Calculated properties

orthorhombic ZrPtSb (space group Pnma) / PBEsol / density 11.63 g/cm³ / mean distance to the nearest neighbour 2.739 Å / lattice constant a 6.753 Å / lattice constant b 4.298 Å / lattice constant c 8.029 Å / mean distance from the Pt site to its 4 nearest neighbours 2.639 Å
UAs (space group P63/mmc), started as NiAs type / PBEsol / density 11.08 g/cm³ / mean distance to the nearest neighbour 2.871 Å / lattice constant a 4.209 Å / lattice constant c 6.114 Å / shortest distance from U to another atom 2.871 Å; vs experiment: UAs (face-centred cubic, Fm-3m): density 10.77 g/cm³
hexagonal ZnTe (space group P63mc), started as wurtzite / r2SCAN / density 5.604 g/cm³ / mean distance to the nearest neighbour 2.647 Å / lattice constant a 4.313 Å / lattice constant c 7.100 Å / shortest distance from Zn to another atom 2.647 Å; vs experiment: a = 4.27, c = 6.99 Å (diffraction); ZnTe (cubic, F-43m): density 5.72 g/cm³ (298 K)
tetragonal Bi2O2Se (space group I4/mmm) / PBEsol / density 9.632 g/cm³ / mean distance to the nearest neighbour 2.504 Å / lattice constant a 3.874 Å / lattice constant c 12.15 Å / mean distance from the Se site to its 20 nearest neighbours 3.521 Å; vs experiment: a = 3.89 Å (body-centred tetragonal layered, X-ray diffraction)